Computed values

With r2SCAN, we obtain for Y₃GaTe₂ (C2/m) an E_form of -1.33 eV per atom.
Calculations on Mn₂FeSi (F4̄3m) with r2SCAN yield an E_form of -0.22 eV per atom.
With PBEsol, we obtain for h-YMnO₃ (P6₃cm) an E_form of -2.70 eV per atom.
With r2SCAN, we obtain for TiV₂ (P3̄m1) an E_form of 0.01 eV per atom.
Calculations on Mn₂Ga (I4/mmm) with r2SCAN yield an E_form of -0.14 eV per atom.
Calculations on Ag3SbO4 (C2221) with r2SCAN+rVV10 yield an E_form of -0.81 eV per atom.
Experimentally, MgMoO4 (C2/m) has a formation enthalpy of -1400 kJ/mol (298 K, Kubaschewski's thermochemical tables). Calculations on beta-MgMoO₄ with r2SCAN yield an E_form of -2.49 eV per atom.
Experimentally, CoF3 (R-3c) has a formation enthalpy of -789.9 kJ/mol (hexagonal, 298 K). Calculations on CoF₃ (R3̄c) with HSE06 yield an E_form of -2.25 eV per atom.
With r2SCAN, we obtain for Ba3PbF8 (I4/mmm) an E_form of -3.78 eV per atom.
With r2SCAN, we obtain for KPN₂ (I4̄2d) an E_form of -0.71 eV per atom.
Calculations on ordered ZnSnSb₀.₅P₁.₅ (C2) with HSE06 yield an E_form of -0.19 eV per atom.
Calculations on MnGa3 (P42/mnm) with r2SCAN yield an E_form of -0.09 eV per atom.
With r2SCAN, we obtain for Ti3Se4 (Cmm2) an E_form of -1.29 eV per atom.
When BeSO4 (I-4) is measured, the formation enthalpy is -288.05 kcal/mol (α, 298 K). Calculations on BeSO₄ (I4̄) with r2SCAN yield an E_form of -1.98 eV per atom.
Calculations on Pb₄Ti₂Sb₂O₁₃ (Imm2) with r2SCAN+rVV10 yield an E_form of -2.09 eV per atom.
With r2SCAN, we obtain for Y2IrGe2 (C2/m) an E_form of -1.02 eV per atom.
Calculations on CrNiAs₂ (Pnnm) with r2SCAN yield an E_form of -0.29 eV per atom.
With r2SCAN+rVV10, we obtain for Ge3As2P (C2/m) an E_form of -0.04 eV per atom.
Calculations on Rb₂GeTe₄ (P2₁/c) with HSEsol yield an E_form of -0.63 eV per atom.
In the lab, KO2 (I4/mmm) shows a formation enthalpy of -284.9 kJ/mol (298.15 K, National Bureau of Standards evaluation of measured thermochemical data). Calculations on KO₂ (Immm) with r2SCAN yield an E_form of -0.95 eV per atom.
Calculations on Rh₂AgZn₃ (P4/mmm) with r2SCAN yield an E_form of -0.35 eV per atom.
As measured, Ag2Te (P21/c) has a formation enthalpy of -37.24 kJ/mol. With r2SCAN, we obtain for β-Ag₂Te (P2₁/c) an E_form of -0.10 eV per atom.
Calculations on BaNb₇O₉ (P4/mmm) with r2SCAN yield an E_form of -2.52 eV per atom.
Calculations on calcite-type AlBO₃ with r2SCAN yield an E_form of -2.96 eV per atom.